Relaxed structures from a DFT study of Mg on C's site in Si2CN4 (Aea2)

They can include metastable forms and reference structures, such as a clean host or a free molecule. Learned potentials proposed many of the starting structures, and made any amorphous part.

A periodic cell (C11MgN48Si24, charge +2), relaxed in HSE06 with forces of up to 0.13 eV/Å left:
84
Lattice="10.9346 0 0 5.4673 -6.963 -7.2743 5.4673 6.963 -7.2743" pbc="T T T"
C 16.272 0.046 -14.316
N 11.837 0.165 -14.339
N 13.662 -1.175 -12.144
N 19.328 -1.141 -11.908
C 13.603 0.019 -11.871
C 19.162 0.046 -11.901
N 19 1.233 -11.848
N 13.508 1.193 -11.732
Si 13.134 -4.153 -9.661
Si 7.658 -4.135 -9.729
Si 10.393 -2.817 -9.679
Si 15.859 -2.819 -9.68
Si 11.444 2.808 -9.669
Si 16.913 2.791 -9.695
Si 8.695 4.122 -9.674
Si 14.19 4.163 -9.662
C 16.418 -0.025 -9.452
N 10.711 -1.183 -9.402
N 16.274 -1.216 -9.416
C 10.88 0.005 -9.423
N 11.047 1.193 -9.397
N 16.559 1.163 -9.44
N 11.618 -3.776 -8.927
N 17.077 -3.834 -8.94
N 8.887 -3.252 -8.926
N 14.351 -3.166 -8.928
N 7.5 3.126 -8.929
N 12.959 3.189 -8.94
N 10.226 3.817 -8.945
N 15.703 3.755 -8.938
Si 6.01 -4.09 -7.256
Si 11.483 -4.114 -7.255
Si 8.734 -2.87 -7.256
Si 14.193 -2.785 -7.256
Si 7.649 2.704 -7.27
Si 13.119 2.838 -7.266
Si 15.883 4.11 -7.261
Si 10.375 4.177 -7.28
N 5.619 -5.916 -7.133
N 11.184 -5.796 -7.01
N 8.314 -1.256 -7.006
N 13.897 -1.149 -6.985
C 8.213 -0.065 -7.009
C 13.649 0.025 -7.006
N 8.12 1.133 -6.958
N 13.397 1.198 -6.977
Mg 7.995 5.814 -7.031
N 10.299 5.89 -7.027
N 7.524 -3.861 -6.488
N 12.975 -3.745 -6.501
N 10.234 -3.213 -6.491
N 15.698 -3.223 -6.489
N 6.156 3.103 -6.497
N 11.612 3.295 -6.511
N 8.807 3.819 -6.544
N 14.353 3.789 -6.513
Si 7.662 -4.112 -4.784
Si 13.127 -4.116 -4.829
Si 4.926 -2.811 -4.813
Si 10.401 -2.785 -4.826
Si 5.971 2.795 -4.806
Si 11.445 2.861 -4.85
Si 8.69 4.118 -4.813
Si 14.198 4.186 -4.848
N 5.319 -1.197 -4.563
N 10.774 -1.148 -4.627
C 5.471 -0.008 -4.566
C 10.918 0.043 -4.65
N 11.067 1.235 -4.624
N 5.62 1.178 -4.508
N 6.128 -3.808 -4.077
N 11.612 -3.765 -4.081
N 3.392 -3.116 -4.074
N 8.879 -3.141 -4.075
N 7.489 3.18 -4.063
N 12.951 3.239 -4.098
N 4.764 3.794 -4.083
N 10.213 3.824 -4.094
N 2.547 1.135 -2.362
C 2.665 -0.033 -2.219
N 8.396 -1.177 -2.07
C 8.225 0.009 -2.13
N 8.052 1.194 -2.133
N 2.749 -1.224 -1.902

A periodic cell (C11MgN48Si24, charge -2), relaxed in HSE06 with forces of up to 0.20 eV/Å left:
84
Lattice="10.9346 0 0 5.4673 -6.963 -7.2743 5.4673 6.963 -7.2743" pbc="T T T"
C 16.422 0.005 -14.341
Mg 10.571 0.175 -13.285
N 19.175 1.19 -11.949
N 13.859 -1.189 -11.794
C 13.759 0.011 -11.77
C 19.095 -0.011 -11.752
N 13.66 1.201 -11.67
N 19.133 -1.19 -11.566
Si 7.744 -4.04 -9.759
Si 10.46 -2.813 -9.757
Si 11.42 2.849 -9.766
Si 14.142 4.056 -9.777
Si 13.168 -4.193 -9.729
Si 15.915 -2.847 -9.695
Si 16.901 2.845 -9.684
Si 8.712 4.216 -9.725
N 10.952 -1.185 -9.577
C 10.939 0.016 -9.607
N 10.922 1.216 -9.633
N 16.215 -1.185 -9.427
C 16.416 -0.001 -9.436
N 16.622 1.184 -9.396
N 11.666 -3.789 -8.97
N 14.395 -3.244 -8.972
N 8.956 -3.08 -8.971
N 12.922 3.115 -8.977
N 7.485 3.267 -8.971
N 10.213 3.807 -8.964
N 17.145 -3.8 -8.948
N 15.666 3.808 -8.945
Si 11.494 -4.145 -7.294
Si 14.213 -2.886 -7.302
Si 8.889 -2.614 -7.315
N 12.9 0.914 -7.336
Si 12.994 2.61 -7.33
Si 7.663 2.933 -7.294
Si 10.398 4.157 -7.287
Si 6.177 -4.004 -7.212
N 8.891 -0.918 -7.237
C 13.338 -0.187 -7.198
C 8.482 0.2 -7.154
Si 15.66 4.014 -7.203
N 11.076 -5.767 -7.036
N 13.732 -1.304 -7.027
N 8.109 1.331 -7.036
N 10.836 5.776 -7.044
N 15.725 -3.117 -6.567
N 6.16 3.22 -6.556
N 13.023 -3.883 -6.543
N 7.578 -3.267 -6.519
N 10.339 -3.14 -6.537
N 11.554 3.147 -6.534
N 14.325 3.166 -6.492
N 8.87 3.903 -6.532
N 6.383 -5.379 -6.282
N 15.308 5.387 -6.295
Si 7.471 -4.337 -5.11
Si 14.35 4.304 -5.093
Si 13.148 -4.166 -4.851
Si 4.916 -2.776 -4.881
Si 6.025 2.837 -4.882
Si 10.362 -2.862 -4.832
Si 11.532 2.825 -4.836
Si 8.765 4.164 -4.835
N 10.78 -1.212 -4.553
N 5.183 -1.134 -4.598
C 5.464 0.028 -4.644
C 10.972 -0.024 -4.587
N 5.745 1.19 -4.633
N 11.167 1.165 -4.571
N 11.623 -3.839 -4.105
N 6.145 -3.682 -4.113
N 8.86 -3.268 -4.149
N 3.394 -3.145 -4.121
N 7.548 3.173 -4.122
N 13.026 3.268 -4.143
N 4.796 3.736 -4.108
N 10.274 3.77 -4.098
N 8.257 -1.254 -2.263
C 8.156 -0.064 -2.253
N 2.899 -1.114 -2.185
C 2.798 0.087 -2.236
N 8.057 1.138 -2.185
N 2.704 1.279 -2.238

A periodic cell (C11MgN48Si24, net moment 2 μB), relaxed in HSE06 with forces of up to 0.14 eV/Å left:
84
Lattice="10.9346 0 0 5.4673 -6.963 -7.2743 5.4673 6.963 -7.2743" pbc="T T T"
C 16.439 0.004 -14.32
Mg 20.353 0.265 -13.842
N 19.108 1.061 -12.167
C 13.699 0.013 -11.89
N 13.552 1.201 -11.882
N 13.85 -1.178 -11.839
C 19.136 -0.081 -11.678
N 19.293 -1.223 -11.405
Si 11.46 2.806 -9.755
Si 13.219 -4.173 -9.687
Si 7.764 -4.076 -9.739
Si 10.499 -2.827 -9.71
Si 15.942 -2.802 -9.697
Si 16.983 2.835 -9.675
Si 14.209 4.085 -9.682
Si 8.773 4.177 -9.718
C 10.951 -0.006 -9.567
N 10.946 1.194 -9.64
N 10.943 -1.202 -9.468
N 16.185 -1.145 -9.432
C 16.428 0.025 -9.431
N 16.67 1.202 -9.382
N 17.203 -3.704 -8.965
N 12.985 3.08 -8.974
N 10.284 3.799 -8.962
N 11.708 -3.803 -8.943
N 8.995 -3.151 -8.944
N 14.441 -3.221 -8.944
N 7.552 3.235 -8.945
N 15.735 3.779 -8.906
Si 6.089 -4.146 -7.297
Si 11.519 -4.148 -7.273
Si 14.279 -2.878 -7.272
Si 8.826 -2.779 -7.277
N 12.906 0.87 -7.297
Si 13.004 2.553 -7.331
Si 7.733 2.857 -7.279
Si 10.441 4.154 -7.285
Si 15.74 3.865 -7.184
C 13.426 -0.199 -7.133
C 8.313 0.046 -7.061
N 8.137 1.232 -7.061
N 11.093 -5.766 -7.01
N 8.494 -1.138 -7.016
N 10.878 5.772 -7.026
N 5.516 -5.672 -6.939
N 13.913 -1.272 -6.93
N 13.06 -3.865 -6.537
N 7.605 -3.735 -6.541
N 15.792 -3.172 -6.527
N 10.342 -3.144 -6.513
N 14.365 3.102 -6.469
N 6.227 3.19 -6.505
N 11.616 3.162 -6.526
N 8.926 3.84 -6.523
N 15.114 5.233 -6.33
Si 14.354 4.168 -4.967
Si 13.194 -4.214 -4.858
Si 7.733 -4.128 -4.877
Si 4.975 -2.819 -4.859
Si 10.481 -2.811 -4.829
Si 6.098 2.789 -4.825
Si 11.542 2.84 -4.832
Si 8.796 4.17 -4.836
N 5.217 -1.178 -4.555
C 5.518 -0.02 -4.608
C 11.013 0.008 -4.566
N 5.824 1.138 -4.61
N 10.863 -1.188 -4.528
N 11.163 1.198 -4.548
N 11.688 -3.833 -4.093
N 6.231 -3.727 -4.121
N 3.477 -3.265 -4.097
N 8.964 -3.191 -4.084
N 7.615 3.153 -4.087
N 13.059 3.24 -4.134
N 4.858 3.71 -4.08
N 10.317 3.819 -4.101
N 2.949 -1.148 -2.247
C 8.204 -0.053 -2.179
C 2.79 0.045 -2.249
N 2.631 1.232 -2.207
N 8.309 -1.248 -2.148
N 8.109 1.145 -2.092

A periodic cell (C11MgN48Si24, charge +2), relaxed in DD-RSH-CAM with forces of up to 0.12 eV/Å left:
84
Lattice="10.9346 0 0 5.4673 -6.963 -7.2743 5.4673 6.963 -7.2743" pbc="T T T"
N 11.647 -0.056 -14.374
C 16.279 0.05 -14.332
N 13.698 -1.172 -12.155
N 19.339 -1.127 -11.883
C 13.599 0.014 -11.887
C 19.155 0.052 -11.905
N 18.969 1.228 -11.886
N 13.47 1.175 -11.75
Si 7.659 -4.139 -9.707
Si 10.389 -2.803 -9.659
Si 15.868 -2.825 -9.664
Si 11.459 2.817 -9.653
Si 16.918 2.795 -9.683
Si 8.707 4.12 -9.661
Si 14.193 4.178 -9.658
Si 13.131 -4.141 -9.65
N 16.282 -1.206 -9.452
C 16.411 -0.019 -9.478
N 16.535 1.167 -9.468
N 10.677 -1.159 -9.416
C 10.894 0.014 -9.433
N 11.11 1.187 -9.411
N 17.08 -3.842 -8.924
N 11.625 -3.743 -8.904
N 8.89 -3.257 -8.903
N 14.36 -3.175 -8.912
N 7.5 3.138 -8.915
N 12.965 3.221 -8.911
N 10.228 3.796 -8.918
N 15.709 3.772 -8.916
Si 7.65 2.721 -7.259
Si 15.88 4.141 -7.26
Si 10.391 4.178 -7.262
N 5.534 -6.05 -7.178
Si 6 -4.196 -7.247
Si 11.477 -4.105 -7.24
Si 8.716 -2.872 -7.238
Si 14.211 -2.788 -7.242
Si 13.142 2.847 -7.247
N 11.183 -5.797 -7.035
N 8.324 -1.245 -7.008
N 13.964 -1.128 -7.015
C 8.17 -0.067 -7.014
C 13.707 0.039 -7.022
N 8.014 1.121 -6.974
N 13.453 1.207 -6.99
Mg 7.982 5.83 -7.024
N 10.32 5.893 -7.041
N 7.509 -3.867 -6.472
N 12.962 -3.707 -6.484
N 15.699 -3.286 -6.474
N 10.218 -3.222 -6.476
N 6.179 3.219 -6.479
N 11.636 3.301 -6.492
N 8.828 3.809 -6.531
N 14.377 3.817 -6.491
Si 7.664 -4.118 -4.774
Si 13.131 -4.105 -4.822
Si 4.937 -2.813 -4.817
Si 10.401 -2.785 -4.818
Si 5.972 2.82 -4.8
Si 11.455 2.855 -4.838
Si 8.7 4.117 -4.804
Si 14.199 4.201 -4.819
C 10.923 0.038 -4.666
N 11.113 1.217 -4.654
N 5.308 -1.179 -4.635
N 10.736 -1.139 -4.639
C 5.465 0.003 -4.649
N 5.615 1.186 -4.62
N 6.148 -3.771 -4.051
N 11.628 -3.735 -4.058
N 8.895 -3.173 -4.054
N 3.412 -3.134 -4.056
N 12.955 3.245 -4.077
N 4.758 3.787 -4.056
N 10.211 3.791 -4.074
N 7.484 3.201 -4.048
N 2.545 1.128 -2.331
C 2.676 -0.031 -2.197
C 8.213 0.021 -2.16
N 8.006 1.193 -2.153
N 8.413 -1.154 -2.123
N 2.778 -1.219 -1.897

A periodic cell (C11MgN48Si24, charge +2), relaxed in DD-RSH-CAM with forces of up to 0.19 eV/Å left:
84
Lattice="10.9346 0 0 5.4673 -6.963 -7.2743 5.4673 6.963 -7.2743" pbc="T T T"
C 16.277 0.039 -14.338
N 13.693 -1.157 -12.16
N 19.345 -1.153 -11.934
C 13.601 0.032 -11.898
C 19.154 0.024 -11.926
N 18.966 1.201 -11.883
N 13.477 1.196 -11.78
Si 13.135 -4.158 -9.653
Si 7.661 -4.125 -9.708
Si 10.397 -2.82 -9.675
Si 15.853 -2.817 -9.674
Si 11.436 2.806 -9.666
Si 16.907 2.787 -9.69
Si 8.689 4.12 -9.663
Si 14.184 4.155 -9.648
N 16.23 -1.202 -9.457
C 10.888 -0.001 -9.459
C 16.405 -0.023 -9.483
N 16.577 1.153 -9.473
N 10.695 -1.178 -9.441
N 11.081 1.176 -9.44
N 11.629 -3.759 -8.911
N 17.095 -3.779 -8.918
N 8.903 -3.26 -8.907
N 14.361 -3.195 -8.911
N 7.475 3.157 -8.909
N 12.935 3.209 -8.919
N 15.679 3.707 -8.917
N 10.207 3.782 -8.92
Si 7.642 2.717 -7.258
Si 13.095 2.815 -7.256
Si 10.373 4.167 -7.265
Si 11.485 -4.12 -7.247
Si 6.026 -4.028 -7.241
Si 8.755 -2.845 -7.247
Si 14.189 -2.793 -7.248
Si 15.857 4.046 -7.243
N 6.459 -6.708 -7.057
N 5.706 -5.845 -7.123
N 11.179 -5.808 -7.04
N 8.396 -1.217 -7.034
N 13.881 -1.156 -7.023
C 8.252 -0.039 -7.035
C 13.618 0.007 -7.042
N 8.117 1.146 -6.991
N 13.351 1.169 -7.02
Mg 8.036 5.833 -7.035
N 10.316 5.884 -7.046
N 7.52 -3.778 -6.466
N 12.973 -3.747 -6.486
N 10.237 -3.23 -6.475
N 15.694 -3.205 -6.472
N 6.154 3.087 -6.477
N 11.6 3.282 -6.49
N 14.342 3.72 -6.485
N 8.802 3.828 -6.534
Si 7.662 -4.091 -4.779
Si 13.125 -4.135 -4.82
Si 4.919 -2.804 -4.797
Si 10.403 -2.791 -4.815
Si 5.973 2.784 -4.791
Si 11.438 2.848 -4.831
Si 8.686 4.127 -4.806
Si 14.192 4.165 -4.836
C 10.918 0.032 -4.652
N 10.745 -1.147 -4.632
C 5.46 -0.01 -4.557
N 11.095 1.213 -4.629
N 5.278 -1.187 -4.547
N 5.636 1.165 -4.51
N 6.139 -3.774 -4.061
N 11.621 -3.752 -4.065
N 3.398 -3.154 -4.056
N 8.892 -3.163 -4.051
N 12.936 3.247 -4.074
N 4.754 3.765 -4.07
N 10.195 3.793 -4.077
N 7.481 3.202 -4.048
N 2.523 1.135 -2.342
C 2.662 -0.024 -2.212
C 8.22 0.003 -2.154
N 8.018 1.177 -2.157
N 8.42 -1.171 -2.105
N 2.769 -1.211 -1.907

A periodic cell (C11MgN48Si24, charge -2), relaxed in DD-RSH-CAM with forces of up to 0.17 eV/Å left:
84
Lattice="10.9346 0 0 5.4673 -6.963 -7.2743 5.4673 6.963 -7.2743" pbc="T T T"
C 16.419 0.005 -14.359
Mg 10.607 0.15 -13.325
N 19.129 1.192 -11.985
N 13.896 -1.19 -11.842
C 13.758 -0.001 -11.81
C 19.094 -0.003 -11.788
N 13.628 1.177 -11.712
N 19.161 -1.173 -11.604
Si 7.732 -4.043 -9.75
Si 11.418 2.851 -9.76
Si 14.156 4.061 -9.763
Si 13.175 -4.187 -9.711
Si 10.46 -2.818 -9.747
Si 15.911 -2.838 -9.692
Si 16.905 2.844 -9.68
Si 8.705 4.21 -9.712
N 10.914 -1.179 -9.588
C 10.94 0.014 -9.614
N 10.96 1.207 -9.644
N 16.194 -1.171 -9.468
C 16.415 0.002 -9.474
N 16.641 1.175 -9.441
N 11.678 -3.771 -8.951
N 14.404 -3.247 -8.952
N 8.966 -3.115 -8.954
N 12.911 3.147 -8.963
N 10.202 3.791 -8.952
N 17.152 -3.754 -8.922
N 7.478 3.271 -8.95
N 15.661 3.768 -8.912
Si 11.497 -4.141 -7.282
Si 14.215 -2.854 -7.291
Si 8.882 -2.637 -7.302
N 12.928 0.945 -7.342
Si 12.996 2.634 -7.322
Si 7.659 2.899 -7.283
Si 10.391 4.155 -7.281
Si 6.159 -3.963 -7.191
N 8.867 -0.947 -7.246
C 13.361 -0.151 -7.219
C 8.463 0.165 -7.175
Si 15.676 3.976 -7.174
N 11.12 -5.779 -7.059
N 13.759 -1.26 -7.071
N 8.086 1.289 -7.077
N 10.787 5.789 -7.067
N 13.012 -3.828 -6.53
N 7.579 -3.279 -6.503
N 10.322 -3.167 -6.521
N 15.718 -3.077 -6.546
N 6.164 3.17 -6.533
N 11.569 3.178 -6.522
N 14.309 3.189 -6.477
N 8.879 3.85 -6.52
N 6.327 -5.339 -6.271
N 15.369 5.347 -6.273
Si 7.431 -4.35 -5.112
Si 14.379 4.303 -5.08
Si 4.908 -2.769 -4.864
Si 6.034 2.822 -4.861
Si 13.144 -4.147 -4.846
Si 10.351 -2.851 -4.821
Si 11.544 2.826 -4.83
Si 8.768 4.146 -4.831
N 10.756 -1.193 -4.588
N 5.172 -1.127 -4.583
C 5.468 0.024 -4.627
C 10.971 -0.016 -4.617
N 5.766 1.174 -4.615
N 11.189 1.161 -4.604
N 11.63 -3.796 -4.09
N 6.135 -3.675 -4.101
N 8.871 -3.279 -4.122
N 3.397 -3.153 -4.101
N 7.547 3.181 -4.098
N 13.022 3.284 -4.124
N 4.804 3.714 -4.09
N 10.269 3.74 -4.085
N 8.31 -1.234 -2.265
C 8.175 -0.056 -2.257
N 2.91 -1.112 -2.198
C 2.779 0.079 -2.245
N 8.045 1.137 -2.194
N 2.65 1.26 -2.248

A periodic cell (C11MgN48Si24), relaxed in DD-RSH-CAM with forces of up to 0.16 eV/Å left:
84
Lattice="10.9346 0 0 5.4673 -6.963 -7.2743 5.4673 6.963 -7.2743" pbc="T T T"
C 16.439 -0.009 -14.344
Mg 20.486 0.258 -13.736
N 19.117 1.088 -12.157
N 13.886 -1.166 -11.882
C 13.706 0.014 -11.922
N 13.529 1.192 -11.915
C 19.093 -0.076 -11.76
N 19.218 -1.229 -11.556
Si 13.217 -4.17 -9.684
Si 7.75 -4.099 -9.727
Si 10.486 -2.838 -9.701
Si 15.937 -2.81 -9.697
Si 11.461 2.81 -9.742
Si 16.978 2.818 -9.667
Si 14.216 4.09 -9.663
Si 8.76 4.167 -9.698
C 10.948 -0.006 -9.575
N 11.006 1.185 -9.627
N 10.875 -1.195 -9.505
N 16.171 -1.148 -9.469
C 16.43 0.01 -9.472
N 16.692 1.175 -9.439
N 12.967 3.123 -8.955
N 11.716 -3.778 -8.927
N 17.209 -3.673 -8.945
N 8.995 -3.195 -8.93
N 14.449 -3.243 -8.929
N 7.538 3.226 -8.929
N 15.728 3.736 -8.888
N 10.263 3.771 -8.944
Si 11.525 -4.159 -7.267
Si 6.087 -4.077 -7.276
Si 14.271 -2.864 -7.267
Si 8.832 -2.789 -7.272
N 12.98 0.92 -7.287
Si 12.998 2.599 -7.315
Si 7.724 2.828 -7.268
Si 10.419 4.141 -7.271
C 13.445 -0.166 -7.157
Si 15.757 3.849 -7.17
N 8.541 -1.139 -7.062
C 8.332 0.032 -7.092
N 8.131 1.206 -7.084
N 10.809 5.775 -7.051
N 11.162 -5.795 -7.041
N 13.881 -1.259 -6.995
N 5.542 -5.599 -6.921
N 13.049 -3.834 -6.519
N 7.593 -3.688 -6.512
N 10.327 -3.192 -6.496
N 15.778 -3.128 -6.509
N 6.221 3.136 -6.489
N 11.6 3.167 -6.511
N 14.325 3.213 -6.475
N 8.912 3.81 -6.509
N 15.303 5.256 -6.291
Si 14.348 4.148 -4.956
Si 7.72 -4.129 -4.863
Si 13.191 -4.187 -4.848
Si 4.97 -2.807 -4.842
Si 10.465 -2.82 -4.822
Si 6.087 2.779 -4.806
Si 11.538 2.824 -4.823
Si 8.789 4.163 -4.831
N 10.824 -1.189 -4.572
C 5.521 -0.018 -4.586
C 11 -0.004 -4.6
N 5.817 1.134 -4.575
N 11.174 1.173 -4.581
N 5.231 -1.171 -4.545
N 11.688 -3.811 -4.077
N 6.22 -3.724 -4.106
N 3.476 -3.257 -4.078
N 8.96 -3.214 -4.06
N 7.59 3.181 -4.072
N 13.048 3.215 -4.114
N 4.841 3.691 -4.064
N 10.298 3.78 -4.089
N 2.946 -1.158 -2.238
C 2.768 0.026 -2.239
C 8.232 -0.044 -2.191
N 2.588 1.202 -2.199
N 8.393 -1.226 -2.134
N 8.082 1.14 -2.145

A periodic cell (C11MgN48Si24, charge +1, atomic moments summing to 0.6 μB), relaxed in r2SCAN with forces of up to 0.18 eV/Å left:
84
Lattice="10.9346 0 0 5.4673 -6.963 -7.2743 5.4673 6.963 -7.2743" pbc="T T T"
C 16.3 0.057 -14.301
N 13.64 -1.185 -12.215
C 13.579 -0.01 -11.855
C 19.146 0.112 -11.858
N 19.003 1.308 -11.886
N 19.295 -1.082 -11.766
N 13.487 1.154 -11.597
Si 7.628 -4.181 -9.753
Si 13.096 -4.1 -9.676
Si 15.88 -2.854 -9.655
Si 10.326 -2.806 -9.662
Si 16.867 2.843 -9.679
Si 8.705 4.133 -9.681
Si 14.176 4.208 -9.69
Si 11.462 2.816 -9.646
N 10.62 -1.169 -9.357
N 16.358 -1.23 -9.407
C 10.853 0.015 -9.372
C 16.401 -0.015 -9.446
N 16.441 1.198 -9.442
N 11.083 1.2 -9.325
N 7.491 3.128 -8.954
N 17.027 -4.002 -8.95
N 11.576 -3.748 -8.934
N 8.814 -3.255 -8.921
N 14.327 -3.118 -8.947
N 12.993 3.2 -8.935
N 10.236 3.825 -8.949
N 15.723 3.937 -8.948
Si 5.948 -4.578 -7.269
Si 11.435 -4.082 -7.257
Si 14.23 -2.793 -7.257
Si 7.592 2.758 -7.273
Si 13.211 2.914 -7.251
Si 10.383 4.182 -7.281
Si 15.915 4.515 -7.297
Si 8.597 -2.924 -7.244
N 5.564 6.156 -7.193
N 6.157 -6.521 -7.149
N 11.174 -5.756 -6.993
N 8.127 -1.298 -6.98
N 14.073 -1.106 -6.987
C 8.001 -0.095 -7.002
C 13.821 0.082 -6.985
N 7.861 1.113 -6.97
Mg 7.659 5.933 -7.049
N 10.403 5.876 -7.006
N 13.587 1.274 -6.931
N 8.835 3.778 -6.551
N 7.468 -4.049 -6.504
N 12.917 -3.637 -6.502
N 15.686 -3.449 -6.514
N 10.153 -3.192 -6.518
N 11.65 3.297 -6.534
N 6.138 3.374 -6.52
N 14.374 4.017 -6.54
Si 4.945 -2.861 -4.878
Si 10.345 -2.779 -4.854
Si 5.923 2.867 -4.87
Si 11.443 2.882 -4.876
Si 7.64 -4.185 -4.789
Si 13.095 -4.042 -4.835
N 5.378 -1.212 -4.776
C 5.469 -0.003 -4.771
Si 8.687 4.111 -4.84
Si 14.174 4.267 -4.843
C 10.882 0.056 -4.679
N 5.565 1.205 -4.728
N 11.072 1.248 -4.668
N 10.693 -1.136 -4.641
N 6.124 -3.824 -4.06
N 11.572 -3.73 -4.081
N 8.843 -3.164 -4.091
N 3.391 -3.059 -4.097
N 7.455 3.191 -4.089
N 12.938 3.272 -4.116
N 4.727 3.826 -4.073
N 10.208 3.828 -4.092
N 2.645 1.123 -2.488
N 8.253 -1.145 -2.195
C 2.711 -0.041 -2.242
C 8.15 0.055 -2.183
N 8.034 1.254 -2.111
N 2.766 -1.221 -1.865
